According to DFT (PBEsol), ZrNiBi in F-43m has a PBEsol (∂P/∂T)_V at 300 K of 4.16 MPa/K and an absolute value of the thermal pressure coefficient at 300 K (PBEsol) of 4.16 MPa/K. At the r2SCAN+rVV10, for the best-conducting or the mean polarisation level, MgHf2N3 in P-3m1 shows a threshold energy for interband transitions to give ε″ = 1 (most conductive or averaged polarisation) of 1.63 eV and a first plasmon energy E_p (best-conducting or mean polarisation) of 1.65 eV. According to r2SCAN, harmonic, NbSiSb in P4/nmm (element: Sb) has a min. optical phonon freq. at Γ (DFT-r2SCAN, neg. if imag.) of 109 cm⁻¹, a r2SCAN frequency of the highest-lying Γ phonon before the LO-TO correction of 379 cm⁻¹, a lowest cell-doubling phonon frequency (r2SCAN, negative if imaginary) of 71 cm⁻¹, a frequency of the most unstable phonon mode from r2SCAN (negative, or 0 if all modes are stable) of 0 cm⁻¹, a highest phonon frequency calculated with r2SCAN of 403 cm⁻¹ and a ⟨ω_ph⟩ (r2SCAN) of 221 cm⁻¹. According to Boltzmann equation in r2SCAN, orthorhombic AuBiO3 in Pnma (temperature: 300) has an orientation-averaged phonon thermal conductivity at 300 K from r²SCAN Boltzmann transport calculations of 4.69 W/(m K). At the Boltzmann equation in r2SCAN level, ScAlF6 in P312 (temperature: 300) shows an isotropic average of the lattice thermal conductivity at 300 K at the r2SCAN level of 10.8 W/(m K). According to r2SCAN, static, by perturbation theory, orthorhombic TaLaO4 in Cmc21 has a static powder d_eff of 3.12 pm/V and a largest static nonlinear optical coefficient d for parallel polarisations of 5.40 pm/V. According to DFT (PBE), tetragonal HfBaN2 in P4/nmm has a computed E_gap of 1.30 eV. Experiment gives it a band gap of 2.17 eV (polycrystal, optical absorption edge). According to DFT (r2SCAN), cubic PbHg4Mg3 in Im-3m has a computed E_gap of 0.00 eV. At the DD-r2SCANH with spin-orbit coupling level, rutile-type ZrO2 in P42/mnm shows a DD-r²SCANH direct–fundamental gap difference E_g,dir − E_g of 0.00 eV. At the hybrid DFT (HSE06) level, orthorhombic AuCsS in Cmcm shows a volume per atom of 35.3 Å³/atom. At the DFT (r2SCAN) level, monoclinic Fr2PoO3 in P21/c shows a formation energy per atom of -1.38 eV/atom. According to HSE06+D3, tetragonal Zn2SeBr2 in P-4m2 has a formation energy per atom of -0.93 eV/atom.